[DFT (r2SCAN)] half-Heusler TiNiSn [F-43m], (111) surface, ending in Sn over Ni, from the bulk band edges: E_vac − E_CBM = 3.86 eV
[DFT (r2SCAN)] monoclinic CuTi2O2(PO4)2 [No. 14], (10-1)-oriented surface, terminated by TiO2 over O, from the bulk band edges: E_vac − E_CBM = 5.70 eV
[hybrid DFT (HSE06)] CoSi3P3 [P21], (100) surface, ending in Si over 2 P, Si and Si, from the bulk band edges: E_vac − E_CBM = 3.90 eV
[hybrid DFT (HSE06)] calcium ferrite-type CaAl2O4 [Pnma], (001) surface, ending in O over CaO, from the bulk band edges: E_vac − E_CBM = 0.90 eV
[hybrid DFT (HSE06)] triclinic C14H12CdN8S2 [No. 2], (011)-oriented surface, terminated by H (out of HN) over H (out of CH), H, C (out of CS) and H, from the bulk band edges: E_vac − E_CBM = 3.30 eV
[DFT (r2SCAN)] orthorhombic CaZnO2 [No. 62], (001)-oriented surface, terminated by O over Zn, from the bulk band edges: E_vac − E_CBM = 4.38 eV
[hybrid DFT (HSE06)] monoclinic AsSe2 [No. 12], (310)-oriented surface, terminated by Se over Se and As, from the bulk band edges: E_vac − E_CBM = 4.33 eV
[DFT (r2SCAN)] monoclinic Ag2Al2TeS3 [No. 5], (110)-oriented surface, terminated by Ag over S, from the bulk band edges: E_vac − E_CBM = 3.96 eV
[r²SCAN+rVV10] α-MoTe2, (0001)-oriented surface, terminated by Te over Mo, from the bulk band edges: E_vac − E_CBM = 4.07 eV [lab value: MoTe2 (P63/mmc): electron affinity = 4.14 eV (film, 5.6 nm, UPS valence edge combined with the Tauc gap)]
[hybrid DFT (HSE06)] triclinic C18H20N4NiO6 [No. 2], (-111)-oriented surface, terminated by 2 H over 2 H and HO, from the bulk band edges: E_vac − E_CBM = 1.25 eV
[hybrid DFT (HSE06)] monoclinic Cs3Au2Br11 [No. 14], (010)-oriented surface, terminated by Br over Cs, from the bulk band edges: E_vac − E_CBM = 4.57 eV
[hybrid DFT (HSE06)] La5CuTi2O7S5 [Pnma], (101) surface, ending in S (out of LaS) over La (out of LaS) and OS, from the bulk band edges: E_vac − E_CBM = 3.04 eV
[hybrid DFT (HSE06)] BaCuTe2O7 [Ama2], (010) surface, ending in half a plane of O over O, from the bulk band edges: E_vac − E_CBM = 5.08 eV
[hybrid DFT (HSE06)] orthorhombic SrTi2O5 [No. 63], (100)-oriented surface, terminated by SrTi2O5 over SrTi2O5, from the bulk band edges: E_vac − E_CBM = 2.49 eV
[DFT (r2SCAN)] hexagonal Ba3Fe2PtO9 [No. 186], (10-10)-oriented surface, terminated by half a layer of Ba2Fe2 over O, from the bulk band edges: E_vac − E_CBM = 2.87 eV
[hybrid DFT (HSE06)] orthorhombic P2O5 [No. 43], (010)-oriented surface, terminated by half a layer of O over O and P, from the bulk band edges: E_vac − E_CBM = 3.65 eV
[hybrid DFT (HSE06)] tetragonal Cs2SrV4O12 [No. 123], (100)-oriented surface, terminated by half a layer of CsSr over 4 O, from the bulk band edges: E_vac − E_CBM = 1.34 eV
[DFT (r2SCAN)] pyrite-type GeN2 [Pa-3], (210) surface, ending in half a plane of N over half a plane of Ge, half a plane of N and N, from the bulk band edges: E_vac − E_CBM = 2.91 eV
[DFT (r2SCAN)] monoclinic Cu2In2Se3S [No. 5], (20-1)-oriented surface, terminated by Se over In, from the bulk band edges: E_vac − E_CBM = 4.95 eV
[hybrid DFT (HSE06)] orthorhombic LiB13C2 [No. 74], (011)-oriented surface, terminated by Li over 2 B, from the bulk band edges: E_vac − E_CBM = 1.59 eV
[r²SCAN+rVV10] rhombohedral CdInPS [No. 160], (11-20)-oriented surface, terminated by CdInPS over CdInPS, from the bulk band edges: E_vac − E_CBM = 4.51 eV
[r²SCAN+rVV10] triclinic Y6IrI10 [No. 2], (001)-oriented surface, terminated by I over I and I, from the bulk band edges: E_vac − E_CBM = 3.91 eV
[r²SCAN+rVV10] cubic Tl3NbSe4 [No. 217], (111)-oriented surface, terminated by 3 Se over Tl3Nb and 3 Se, from the bulk band edges: E_vac − E_CBM = 3.90 eV
[hybrid DFT (HSE06)] tetragonal AuI [No. 138], (100)-oriented surface, terminated by half a layer of Au over I, from the bulk band edges: E_vac − E_CBM = 3.55 eV
[hybrid DFT (HSE06)] AuPS4 [P-1], (01-1) surface, ending in S over S and S, from the bulk band edges: E_vac − E_CBM = 4.56 eV
[hybrid DFT (HSE06)] monoclinic KInP2O7 [No. 14], (001)-oriented surface, terminated by half a layer of O over O, from the bulk band edges: E_vac − E_CBM = 2.58 eV
[hybrid DFT (HSE06)] monoclinic ordered SiSe0.5S1.5 [No. 8], (20-1)-oriented surface, terminated by S over Se, from the bulk band edges: E_vac − E_CBM = 3.11 eV
[hybrid DFT (HSE06)] orthorhombic Ba3Al2N4 [No. 52], (011)-oriented surface, terminated by half a layer of N over half a layer of Al, half a layer of N and Ba, from the bulk band edges: E_vac − E_CBM = 0.04 eV
[hybrid DFT (HSE06)] trigonal Rb3Er(PO4)2 [No. 164], (10-10)-oriented surface, terminated by Rb (out of RbPO) over O, PO (out of RbPO) and 2 O, from the bulk band edges (remark: 4f levels left out): E_vac − E_CBM = -0.83 eV
[DFT (r2SCAN)] tetragonal Ca3Ti2O7 [No. 139], (001)-oriented surface, terminated by CaO over TiO2, from the bulk band edges: E_vac − E_CBM = 2.40 eV
[hybrid DFT (HSE06)] Ba4Si2Te5Se3 [P1], (001) surface, ending in Ba over Te, from the bulk band edges: E_vac − E_CBM = 2.00 eV
[DFT (r2SCAN)] alpha-Al2O3, (01-12)-oriented surface, terminated by O over Al, from the bulk band edges: E_vac − E_CBM = 0.14 eV [lab value: Al2O3 (phase not stated): electron affinity = 1.35 eV]